crystal & space group & system & method & remark & result & lab value \\
\hline
Hg₂Cd₃MgSe₆ & P3m1, No. 156 & - & PET-OMAD-S (machine-learned potential) & - & lowest optical phonon at the zone centre (negative if imaginary) 16.87 cm⁻¹ & - \\
AuBaO₂ & C2/m, No. 12 & - & r2SCAN meta-GGA & - & volume 18 Å³/atom & - \\
In₄N₂PAs & P3m1, No. 156 & - & r2SCAN meta-GGA & - & density 5.909 g/cm³; mean distance to the nearest neighbour 2.313 Å; lattice constant a 3.874 Å; lattice constant c 12.82 Å; mean distance from the In site to its first shell of neighbours 2.355 Å & - \\
TaLi₅O₅ & C2/m, No. 12 & - & vdW-DF-cx & - & volume 10 Å³/atom & - \\
ThNF & R-3m & +0.75% biaxial strain in the (0001) plane & HSE06 hybrid DFT & - & lattice constant a 4.027 Å; lattice constant c 20.18 Å; density 9.320 g/cm³; mean distance to the nearest neighbour 2.430 Å; shortest distance from F to its first shell of neighbours 2.621 Å; longest distance from F to its first shell of neighbours 2.915 Å & unstrained ThNF (R-3m): a = 4.009, c = 20.239 Å \\
B3 BeTe & - & - & DFT (PBEsol) & without LO-TO splitting & highest zone-center phonon 470 cm-1 & BeTe (F-43m): highest zone-centre phonon 461 cm⁻¹ (film, Raman scattering) \\
ordered Rb₀.₅K₀.₅MgSb & P4mm, No. 99 & - & PBEsol+D3(BJ) & - & calculated band gap 1.2 eV & - \\
V₅Ta & Cmmm, No. 65 & - & MACE-MPA-0 (machine-learned potential) & - & lowest optical phonon at the zone centre (negative if imaginary) 119.8 cm⁻¹ & - \\
MoKLiO₄ & I4̄, No. 82 & - & SevenNet-0 (machine-learned potential) & without LO-TO splitting & highest zone-center phonon 856 cm-1 & - \\
Sr2Cd4AlInSi2 & C2 & on the lattice of Sr2Zn4AlInSi2 & r²SCAN+SOC & - & calculated band gap 0.0 eV & - \\
Ca3MgO4 & Cmmm & -1.6% uniaxial strain along [001] & DFT (PBEsol) & without LO-TO splitting & highest zone-center phonon 527 cm-1 & - \\
ordered Ga₀.₇₅Al₀.₂₅As₀.₂₅Sb₀.₂₅P₀.₅ & Pmm2, No. 25 & - & DFT (PBEsol) & doubtful & hole mass (harmonic mean over directions) 0.300 m_e & - \\
AlGa₂MgCa & F222, No. 22 & - & r²SCAN+SOC & - & volume 21 Å³/atom & - \\
InB₃N₄ & Pm, No. 6 & - & DFT (PBEsol) & - & bulk modulus 216 GPa & - \\
ordered InSb₀.₅P₀.₅ & Cm, No. 8 & - & r²SCANh & - & calculated band gap 0.5 eV & - \\
ordered Al₀.₅In₁.₅O₃ & R3, No. 146 & - & HLE16 & - & mean electronic relative permittivity 3.730; long-wavelength refractive index (mean over directions) 1.931; birefringence (extraordinary less ordinary index) -0.044 & - \\
AuRaSeF & P4/nmm, No. 129 & - & r2SCAN meta-GGA & - & volume 24 Å³/atom & - \\
Cu₂AgSiS₄ & I4̄2m, No. 121 & - & DFT (PBEsol) & without LO-TO splitting & highest zone-center phonon 496 cm-1 & - \\
InB₄PAs₄ & I4̄, No. 82 & - & PET-OMAD-S (machine-learned potential) & - & formation energy 0.0 eV/atom & - \\
Mo₅VGe₂ & P4̄m2, No. 115 & - & DFT (PBEsol) & - & density of states within about 0.2 eV of the Fermi level 0.523 states/eV per atom; shear modulus (Hill average) 129.8 GPa; Young's modulus (Hill average) 331.9 GPa; elastic constant C11 461.0 GPa; elastic constant C12 141.8 GPa; elastic constant C13 145.4 GPa & - \\
MgGe₃S₂Se₂ & R3̄m, No. 166 & - & r2SCAN meta-GGA & - & hole mass (harmonic mean over directions) 0.159 m_e & - \\
WScMgCaO₆ & Cm, No. 8 & - & r2SCAN meta-GGA & - & volume 12 Å³/atom & - \\
D019 SnNi₃ & - & - & r²SCAN+SOC & - & calculated band gap 0.0 eV & band gap 0 eV (metallic, no gap) \\
CsMgSbCl6 & P312 & - & DFT (PBEsol) & - & static dielectric constant 9 & - \\
VHf₂CN₂ & Imm2, No. 44 & - & rMS-RPBEl & not the ground state; doubtful & density of states within about 0.2 eV of the Fermi level 0.474 states/eV per atom & - \\
ordered In₀.₇₅Al₀.₂₅P₀.₂₅As₀.₇₅ & Pmm2, No. 25 & - & r2SCAN meta-GGA & without LO-TO splitting & highest zone-center phonon 377 cm-1 & - \\
Ni₂PdMoGe₂ & P4mm, No. 99 & [001] axis strained uniaxially by -1% & DFT (PBEsol) & without LO-TO splitting & highest zone-center phonon 291 cm-1 & - \\
Ba₄SbSe₂Br & I4/mmm, No. 139 & - & HISS & - & hole mass (harmonic mean over directions) 0.370 m_e & - \\
Mo₂HfO & Cmmm, No. 65 & - & DFT (PBEsol) & - & density of states within about 0.2 eV of the Fermi level 0.661 states/eV per atom; mean Fermi velocity 4.070 10⁵ m/s; Drude plasma energy (mean over directions) 5.177 eV; resistivity times mean free path, ρλ (mean over directions) 9.366 10⁻¹⁶ Ω m² & - \\
GaAl6P7 & I-4m2 & - & r2SCAN meta-GGA & - & density 2.592 g/cm³; mean distance to the nearest neighbour 2.371 Å; lattice constant a 3.874 Å; lattice constant c 38.29 Å; mean distance from the P site to its 4 nearest neighbours 2.371 Å & - \\
MgCu2Ga & P4/mmm & +3.6% shear strain between [100] and [001] & DFT (PBEsol) & without LO-TO splitting & highest zone-center phonon 312 cm-1 & - \\
La3Zn2Sn2 & Immm & - & AM05 & - & density of states within about 0.4 eV of the Fermi level 0.881 states/eV per atom & - \\